Ga2TeS, Sn incorporated on the Ga sublattice (Sn_Ga) (next to 1 Ga and 3 Te) in a sheet, 1 in every 18 substituted by MACE-MPA-0 (machine-learned potential) → substitution energy 0.59 eV
chalcopyrite zinc silicon phosphide (I-42d, #122), Co incorporated on the Zn sublattice (Co_Zn), 1 in every 8 substituted by DD-r²SCANH → calculated widest gap near the Fermi level 1.495 eV, calculated gap between filled and empty levels 1.495 eV, net spin moment of the cell 3 μB, largest spin moment on one atom 2.309 μB; vs expt.: ZnSiP2 (chalcopyrite, I-42d): band gap 2.1 eV (earlier experiments on single crystals)
L12 TiPd3 (Pm-3m, #221), Cd incorporated on the Pd sublattice (Cd_Pd), 1 in every 24 substituted by vdW-DF3-opt1 → density of states within about 0.4 eV of the Fermi level 1.168 states/eV per atom
LaUW2B8 (Amm2, #38) by GGA-PBEsol → volume 10.7 Å³/atom